Computed values

With WC, we obtain for ordered Hf0.25Zr0.75O2 (Amm2) (pressurized to 10 GPa) (remark: doubtful) a directionally averaged hole effective mass (harmonic mean) of 1.173 mₑ. With GGA-PBE, we obtain for brookite TiO2 (Pbca) ((010) biaxial strain, ε = -0.8%) a longest O–X distance (X = first-shell neighbor) of 2.084 angstrom and an ε_zz (z normal to the (010) plane) of 0.853 %. With GGA-PBEsol, we obtain for PbGe5 (P21) (+1% biaxial strain in the (001) plane) a theoretical band gap E_g of 0.00 eV. With LDA (VWN), we obtain for Ta2ZrN3 (P-6m2) a DOS near E_F (about ±0.4 eV) of 0.371 states/eV per atom. Calculations on trigonal Te (P3_121) (+2% uniaxial strain parallel to [1-100]) with PBE+D3(BJ) yield a cell length a of 4.370 angstrom, a c of 5.938 angstrom, a calculated density of 6.553 g cm⁻³, a ⟨d_NN⟩ of 2.911 angstrom, a d_min(Te–first shell) of 2.909 angstrom and a longest Te–X distance (X = first-shell neighbor) of 2.915 angstrom. In experiments on unstrained Te (hexagonal A8, P3121), a = 4.456, c = 5.927 Å (293 K). In experiments on unstrained Te (hexagonal-rhombohedral, P3121), the density is 6.24 g/cm³ (293 K). With rev-vdW-DF2, we obtain for L12 Pt3Zn (Pm-3m) a lowest zone-center optical phonon frequency (negative if imaginary) of 107.6 1/cm. Calculations on NbTi2VSi4 (Pmmm) with GGA-PBEsol yield a V/N of 14.2 A^3/atom. Calculations on ordered GeS0.5Te0.5 (R3m) ((10-10) biaxial strain, ε = +1.5%) with MACE-MPA-0 (machine-learned potential) yield a V/N of 25.1 A^3/atom. With GFN1-xTB (tight binding), we obtain for Sn2SiGe3 (P3m1) ((0001) biaxial strain, ε = +1.5%) a V/N of 27.0 A^3/atom. Calculations on ordered Sc0.5Ga0.5N (P3m1) (keeping the AlGaN2 lattice) with GGA-PBE yield a low-frequency dielectric constant of 10.9. Calculations on AgCuBr2 (P3m1) with LDA yield a V/N of 23.6 A^3/atom. Calculations on WZ InAs with MACE-MPA-0+D3(BJ) (machine-learned potential) yield a shear modulus (VRH average) of 22.02 GPa, a Hill-averaged Young's modulus of 58.61 GPa, an elastic tensor component C11 of 87.58 GPa, an elastic tensor component C12 of 50.25 GPa, an elastic tensor component C13 of 32.82 GPa and an elastic tensor component C33 of 112.0 GPa. When InAs (F-43m) is measured, the Young's modulus is 74 GPa. When InAs (zincblende, F-43m) is measured, the shear modulus is 31.4 GPa (isotropic polycrystal average). Calculations on NaY2FeO6 (R-3) with TPSS yield a highest spin magnetic moment among all atomic sites of 2.331 Bohr magnetons. Calculations on ordered Hf0.5Zr0.5Se2 (R-3m) ((0001) biaxial strain, ε = +1.5%) with GGA-PBE yield a DOS near E_F (about ±0.2 eV) of 0.293 states/eV per atom. Calculations on Co4Cu3Al7 (P3m1) with GGA-PBE yield a net magnetic moment μ of 0.23 μB/atom. With GGA-PBE, we obtain for an atomically thin sheet of MoTe2 (uniaxial ε = +1.5% along the shortest lattice translation) an electron work function of 4.59 eV. With PET-OMat-S (machine-learned potential), we obtain for Sr2ZrTiO6 (I4/m) ((110) biaxial strain, ε = -3%) an energy difference ΔE with respect to the unstrained lattice of 27.65 meV atom⁻¹ and an average in-plane stress (tensile positive) of -11.75 GPa. Calculations on W2Mo2S5Se3 (Cm) ([001], [010] shear strain component = +6.75%) with PBE+D3(BJ) yield a ⟨d_NN⟩ of 2.414 angstrom, a d_min(Mo–first shell) of 2.381 angstrom and a longest Mo–X distance (X = first-shell neighbor) of 2.531 angstrom. Calculations on Zr5TaC4 (P3m1) with GGA-PBE yield a theoretical band gap E_g of 0.00 eV. Calculations on ReSeS (P-3m1) with revTPSS (remark: doubtful: it includes the strain energy of another functional's geometry) yield an E_form of -0.15 eV atom⁻¹. With r2SCAN+D4, we obtain for α-cristobalite SiO2 (P41212) (at 4 GPa) a V/N of 11.8 A^3/atom. Experiment gives SiO2 (P41212) at ambient pressure a volume of 14.35 Å³/atom (diffraction). Calculations on SnSi5C3Ge3 (P3m1) (+0.5% uniaxial strain along [0001]) with GGA-PBE yield an average transverse strain of -0.081 %. Calculations on TaNbC (P-3m1) ((11-20) biaxial strain, ε = +0.75%) with r²SCAN yield an energy difference ΔE with respect to the unstrained lattice of 2.507 meV atom⁻¹ and an average in-plane stress (tensile positive) of 3.686 GPa. Calculations on ordered AlSe0.5S0.5 (P-6m2) with PBE+D3(BJ) yield a directionally averaged hole effective mass (harmonic mean) of 0.516 mₑ, a shear modulus (VRH average) of 19.90 GPa, a Hill-averaged Young's modulus of 49.57 GPa, an elastic tensor component C11 of 102.4 GPa and an elastic tensor component C12 of 27.71 GPa.